{"formula": "AlB2N3", "sg": "Cm, #8", "case": "-1% uniaxial strain along [100]", "xc": "r2SCAN+rVV10", "volume per atom [Å^3/atom]": 8.5}
{"formula": "AlHgPSe", "sg": "R3m, #160", "xc": "BEEF-vdW", "volume per atom [Å^3/atom]": 25.1}
{"formula": "V3Pt5", "sg": "Amm2", "xc": "r²SCAN", "volume per atom [Å^3/atom]": 14.3}
{"formula": "ScBaGeF", "sg": "P4/nmm, #129", "xc": "GGA-PBEsol", "volume per atom [Å^3/atom]": 24.4}
{"formula": "NiCoIn2Sb2", "sg": "R3m, #160", "case": "-0.5% biaxial strain in the (10-10) plane", "xc": "GGA-PBEsol", "volume per atom [Å^3/atom]": 19.2}
{"formula": "rhombohedral barium bismuthate", "sg": "R-3, #148", "case": "+0.8% uniaxial strain along [0001]", "xc": "rMS-RPBEl", "volume per atom [Å^3/atom]": 17.2, "experimental value": "unstrained BaBiO3 (R-3): volume = 16.52 Å³/atom (diffraction)"}
{"formula": "CdCu2GeTe2Se2", "sg": "C2, #5", "xc": "optPBE-vdW", "volume per atom [Å^3/atom]": 27.1}
{"formula": "InAg2Ce", "sg": "Fm-3m, #225", "xc": "SevenNet-0 (machine-learned potential)", "volume per atom [Å^3/atom]": 22.7, "experimental value": "volume = 22.45 Å³/atom (diffraction)"}